| Formula | Symmetry | System | Functional | Remark | Result | measured |
|---|---|---|---|---|---|---|
| zinc-blende GaN | F-43m | - | PBEsol | - | Poisson's ratio (Hill) 0.264; empirical Vickers hardness estimate 15.88 GPa; polycrystalline longitudinal elastic wave velocity vl 7.330 km/s; polycrystalline transverse sound velocity 4.151 km/s; Debye temperature from elastic constants 610.8 K | Knoop hardness 1830 kgf/mm² (zincblende); GaN (P63mc): Poisson's ratio 0.18 (single crystal, 298 K), longitudinal speed of sound 7.8 km/s (from the single-crystal elastic constants), transverse speed of sound 4.444 km/s (single crystal, average of measured single-crystal elastic constants); GaN (wurtzite, P63mc): Debye temperature 600 K |
| tetragonal ordered Cs0.5Rb0.5PbI3 | No. 123 | - | PET-MAD-S 1.6 (machine-learned potential) | without LO-TO splitting | highest optical phonon frequency at Γ 123 cm-1 | - |
| Hf2ZrTaO8 | Pmm2 | -0.5% biaxial strain in the (001) plane | PBE | doubtful | average DOS within approximately ±0.4 eV of the Fermi level 0.298 states/eV per atom | - |
| tetragonal YSc2GaN4 | No. 139 | - | SevenNet-l3i5 (machine-learned potential) | - | elastic stiffness coefficient c44 114.3 GPa | - |
| hexagonal La2Ge | No. 194 | - | PBE | without LO-TO splitting | highest optical phonon frequency at Γ 148 cm-1 | - |
| trigonal ordered TaS0.5Se1.5 | No. 156 | - | HSE03 | - | calculated band gap Eg 0.00 eV | - |
| hexagonal MnFeAs | No. 189 | biaxially strained by +2% in the (0001) plane, cell otherwise fixed | PBEsol | - | avg. NN distance rNN 2.419 Å; minimum first-shell coordination distance d_min of As 2.347 Å; distance from arsenic to the furthest atom in its first coordination sphere 2.561 Å | - |
| triclinic Cs4SrCo3F12 | No. 1 | - | PBE+U | - | net spin moment 0.15 μB per atom | - |
| rhombohedral ordered KCl0.5Br0.5 | No. 166 | biaxially strained by -3% in the (0001) plane, cell otherwise fixed | PBEsol | - | lowest optical phonon frequency at Γ (imaginary shown as negative) 96.58 cm-1; average high-frequency dielectric constant 2.594 | - |
| VNiSi4 | R-3m | - | PBEsol | - | mean atomic volume 13.8 Å³/atom | - |
| orthorhombic ordered Hf0.25Ti0.75 | No. 44 | uniaxial [100] strain of +2.4% | vdW-DF2 | - | mean atomic volume 19.5 Å³/atom | - |
| Hf4InAlC2 | P-6m2 | - | PBE | - | ΔEf -0.73 eV/atom | - |
| rhombohedral ordered Ga0.5Al1.5O3 | No. 146 | - | PBE | - | bulk modulus 222 GPa | - |
| tetragonal TaCoNiSi2 | No. 119 | - | PBE | - | ΔEf -0.45 eV/atom | - |
| CuPt-ordered In0.5Ga0.5Sb | No. 160 | - | PBEsol | - | ΔEf -0.07 eV/atom | - |
| trigonal SbGa2N3 | No. 156 | - | PET-OMat-S (machine-learned potential) | - | ΔEf -0.05 eV/atom | - |
| AgCrTe2 | R3m | - | PBE | - | unit cell dimension a 4.110 Å; unit cell dimension c 21.73 Å; crystallographic density Dx 6.503 g cm⁻³; avg. NN distance rNN 2.744 Å | - |
| monoclinic ordered Cd0.5Zn0.5Cl2 | No. 10 | - | PBE+D3(BJ) | - | εs 8.3 | - |
| TiS | Cmcm | - | PBE | - | crystallographic density Dx 4.465 g cm⁻³; avg. NN distance rNN 2.480 Å; unit cell dimension a 3.256 Å; lattice constant b 5.645 Å; unit cell dimension c 6.470 Å; mean Ti-site bond distance (CN = 6) 2.481 Å | TiS (P63/mmc): density 4.46 g/cm³ |
| MoSSe | - | ultrathin sheet | HSE06@PBE | doubtful | VBM depth below vacuum 5.39 eV | - |
| tetragonal ordered SrZr0.5Hf0.5O3 | No. 87 | - | PBEsol | - | ΔEf -3.63 eV/atom | - |
| hexagonal NaYPd10 | No. 191 | uniaxial [0001] strain of +1.6% | PBEsol | - | average DOS within approximately ±0.4 eV of the Fermi level 0.827 states/eV per atom; E_strain 2.756 meV/atom; uniaxial stress (+ tensile, − compressive) 3.247 GPa | - |
| 2H-AgAlO2 | - | at p = 8 GPa | r2SCAN+D3(BJ) | - | enthalpy with the I4mm phase taken as zero -972.2 meV/atom | - |
| InTaSe4 | P-6m2 | - | r2SCAN | doubtful: it includes the strain energy of another functional's geometry | ΔEf -0.52 eV/atom | - |